Calculated properties

At the PET-MAD-S 1.6 (machine-learned potential) level, CsRbK2Se2 (P4mm) shows a volume per atom of 38.6 Å3/atom.
At the MACE-MPA-0 (machine-learned potential) level, tetragonal Rb2MgI2Cl2 (I4/mmm) shows a volume per atom of 41.8 Å3/atom.
At the MACE-MPA-0 (machine-learned potential) level, tetragonal ZrIr2Ga (P4/mmm) shows a volume per atom of 15.9 Å3/atom.
At the DFT (r2SCAN) level, hexagonal HfTiBS (P63mc) shows a volume per atom of 14.6 Å3/atom.
Experimentally, TaIr3 (Pm-3m) at ambient pressure has a volume of 14.70 Å³/atom (diffraction). According to DFT (r2SCAN), L12 TaIr3 (Pm-3m) (at 2 GPa) has a volume per atom of 14.7 Å3/atom.
According to DFT-LDA, tetragonal Ti2MoSb (P4/mmm) has a volume per atom of 16.4 Å3/atom.
According to DFT (r2SCAN), TiF4 (Fdd2) has a volume per atom of 12.6 Å3/atom.
At the PET-OMat-S (machine-learned potential) level, CaMgAg2 (C2/m) shows a volume per atom of 23.3 Å3/atom.